DFT results

Crystal & Space group & Method & Volume [Å³/atom] & measured \\
\hline
Ir4PdB4 & P-1 & r2SCAN & 12.8 & - \\
SrYNi$_{2}$In$_{4}$ & Amm2, no. 38 & r2SCAN & 21.8 & - \\
CsSrI3 & Cmcm & r2SCAN+rVV10 & 46.5 & - \\
Bi$_{2}$Se$_{2}$S & Immm, no. 71 & r2SCAN+rVV10 & 29.1 & - \\
La$_{6}$Ga$_{2}$Ge & Immm, no. 71 & r2SCAN & 31.1 & - \\
CuPd$_{3}$O$_{6}$ & R3, no. 146 & r2SCAN & 10.8 & - \\
FePO$_{4}$ (iron(III) phosphate) & P2$_{1}$/c, no. 14 & r2SCAN+U & 18.2 & FePO4 (P3121): volume = 13.62 Å³/atom (173 K, diffraction) \\
La$_{3}$Pd$_{13}$B$_{2}$ & P6/mmm, no. 191 & r2SCAN & 17.2 & - \\